Simulation summary

According to DFT (LDA), NbWS$_{3}$Te in P3m1 ((0001)-plane biaxial strain: -3%) has a DOS near E$_{F}$ (about ±0.2 eV) of 0.327 states/eV per atom. At the DFT-PBEsol level, Pb$_{2}$HfSnO$_{6}$ in Pmm2 (remark: doubtful) shows a harmonic mean of the directional hole effective masses of 0.680 m_0. According to PET-OMat-S+D3(BJ) (machine-learned potential), 19H-SiC ((10$\bar{1}$0)-plane biaxial strain: +1%) has a V/N of 10.4 Å3/atom. Measurements on unstrained SiC (P3m1) find a volume of 10.34 Å³/atom (diffraction). At the PBE+D3(BJ) level, WZrS4 in P-6m2 (+1.5% biaxial strain in the (0001) plane) (remark: doubtful: the k-mesh, or the interpolation on it, may be too coarse) shows a DOS near E$_{F}$ (about ±0.2 eV) of 0.191 states/eV per atom. At the DFT-PBEsol level, VNbSe$_{4}$ in Cmmm ((001)-plane biaxial strain: -1%) shows a maximum first-shell bond length around vanadium of 2.458 angstrom and an out-of-plane strain normal to (001) of 0.798 %. At the DFT-PBE level, AgNbO3 in Fd-3m shows a mass density of 5.681 g/cm3, a mean nearest-neighbor separation of 2.126 angstrom, an a-axis length of 10.52 angstrom and a ⟨d⟩ from the Nb site to its 6 NNs of 1.988 angstrom. When AgNbO3 (perovskite type) is measured, the density is 6.782 g/cm³ (X-ray cell volume). At the rev-vdW-DF2 level, Pb$_{3}$GeTe$_{4}$ in Cm (P = 3 GPa) shows a V/N of 31.0 Å3/atom. According to DFT-PBEsol, NiAs-type VP in P63/mmc has a ΔE$_{f}$ of -0.91 eV/atom. Experiment gives it a formation enthalpy of -255.2 kJ/mol (298 K, relative to red phosphorus). At the PBE+D3 level, InGaS2 in R3m shows an electron effective mass m* of 0.16 m_0. At the DFT (LDA) level, cubic perovskite SrFeO3 in Pm-3m shows a net magnetic moment μ of 0.67 μB/atom. When it is measured, the saturation moment per atom is 0.7 μB (in a saturating field, 4 K, pulsed-field magnetization along [111]). At the DFT-PBEsol level, GaAlNP in Cm ((001)-plane biaxial strain: -0.8%) shows a V/N of 14.9 Å3/atom. According to DFT-PBE, Zr2VCo3Si3 in Amm2 (on the lattice of Zr2VRu3Si3) has a net magnetic moment μ of 0.16 μB/atom.